DFT results

## RbScO2 [R-3m, No. 166]
BEEF-vdW results
atomic volume: 15.2 Å³/atom
observed: RbScO2 (P63/mmc): volume = 14.63 Å³/atom (diffraction)

## TlLaTe4 [P4/nbm, No. 125]
r2SCAN+rVV10 results
atomic volume: 34.8 Å³/atom

## Sn2SF2 [P-3m1, No. 164]
r2SCAN meta-GGA results
atomic volume: 19.9 Å³/atom

## LuCoSi3 [I4mm, No. 107]
r2SCAN meta-GGA results
atomic volume: 15.0 Å³/atom

## NaNbMoO6 [Ima2, No. 46]
r2SCAN+U results
atomic volume: 15.6 Å³/atom

## La4Ni2CdSn [Pmc21, No. 26]
r2SCAN meta-GGA results
atomic volume: 28.2 Å³/atom

## KZr2TeS3 [I4/mmm, No. 139]
r2SCAN+rVV10 results
atomic volume: 26.1 Å³/atom

## LaAsS [Pnma]
r2SCAN meta-GGA results
atomic volume: 24.1 Å³/atom

## ScRe [Pm-3m]
GGA-PBE results
atomic volume: 17.2 Å³/atom

## LiCoN [Pmma]
r2SCAN+rVV10 results
atomic volume: 10.5 Å³/atom

## ZrGeAs [P4/nmm, No. 129]
r2SCAN+rVV10 results
atomic volume: 18.8 Å³/atom

## KPmF4 [P4/mmm, No. 123]
r2SCAN meta-GGA results
atomic volume: 16.1 Å³/atom